Th2ZrO6 (P-3m1) was studied in r²SCAN, where its G equals 95 GPa and its Young's modulus equals 248 GPa.
Within r²SCAN, WC-type niobium mononitride (P-6m2, hexagonal) is found to have a G of 226 GPa and a Young's modulus of 553 GPa. Experiment gives NbN (phase not stated) a shear modulus of 156 GPa (isotropic average). Experiment gives NbN (ε, hexagonal, P63/mmc) a Young's modulus of 480 GPa.
Within r2SCAN+rVV10, CsCuZnAl4Ge4S12 (I-4, tetragonal) is found to have a G of 21 GPa and a Young's modulus of 53 GPa.
Within r²SCAN, Nb2WO8 (Pmn2_1, orthorhombic) is found to have a G of 59 GPa and a Young's modulus of 157 GPa.
Within r²SCAN, NaTi3ReRu2AlBi (I-4m2, tetragonal) is found to have a G of 40 GPa and a Young's modulus of 103 GPa.
Ni3SbAs (Amm2) was studied in r²SCAN, where its G equals 47 GPa and its Young's modulus equals 127 GPa.
Within r²SCAN, MgThO3 (Pnma, orthorhombic) is found to have a G of 84 GPa and a Young's modulus of 213 GPa.
Within r2SCAN+D4, Sb4SiTe7 (P-3m1) is found to have a G of 22 GPa and a Young's modulus of 52 GPa.
V12Al3C8 (P63/mcm) was studied in r²SCAN, where its G equals 160 GPa and its Young's modulus equals 383 GPa.
MgZr3N4 (I4/mmm) was studied in r²SCAN, where its G equals 173 GPa and its Young's modulus equals 419 GPa.
Ni5Ge3 (C2/c) was studied in r²SCAN, where its G equals 65 GPa and its Young's modulus equals 173 GPa.
Within PBEsol, ε-iron monosilicide is found to have a G of 153 GPa and a Young's modulus of 379 GPa. When FeSi (P213) is measured, the shear modulus is 116.5 GPa (ultrasonic interferometry with synchrotron X-rays) and the Young's modulus is 310 GPa.
Within r²SCAN, NaLiS (Pnma, orthorhombic) is found to have a G of 28 GPa and a Young's modulus of 69 GPa.
Li5AlF8 (P6_3mc, hexagonal) was studied in r²SCAN, where its G equals 38 GPa and its Young's modulus equals 95 GPa.
HgInAs2 (P-4m2, tetragonal) was studied in r2SCAN+rVV10, where its G equals 13 GPa and its Young's modulus equals 37 GPa.
Sr3In4Ga2As6 (C2/m) was studied in r²SCAN, where its G equals 34 GPa and its Young's modulus equals 84 GPa.
Within r²SCAN, TlScHf2S6 (P-31m, trigonal) is found to have a G of 17 GPa and a Young's modulus of 44 GPa.
Ta4Sn2GeC2 (P-6m2, hexagonal) was studied in r²SCAN, where its G equals 76 GPa and its Young's modulus equals 197 GPa.
Within r²SCAN, YB6 (yttrium hexaboride) (Pm-3m, cubic) is found to have a G of 88 GPa and a Young's modulus of 227 GPa. When YB6 (Pm-3m) is measured, the Young's modulus is 383 GPa.
Within r2SCAN+U, CuTa12Mo11O48 (P1, triclinic) is found to have a G of 81 GPa and a Young's modulus of 216 GPa.
NaY2S3 (P6_3/mmc, hexagonal) was studied in r²SCAN, where its G equals 31 GPa and its Young's modulus equals 79 GPa.
Within r²SCAN, GeO2 (germania) (I4/m, tetragonal) is found to have a G of 90 GPa and a Young's modulus of 232 GPa. As measured, GeO2 (amorphous) has a shear modulus of 18.7 GPa (glass, listed for glass transition range). As measured, GeO2 (amorphous, vitreous) has a Young's modulus of 45 GPa (77 K).
TiBe2C2 (Pnnm, orthorhombic) was studied in r²SCAN, where its G equals 128 GPa and its Young's modulus equals 293 GPa.
Within r²SCAN, Heusler Co2ZrAl is found to have a G of 99 GPa and a Young's modulus of 244 GPa.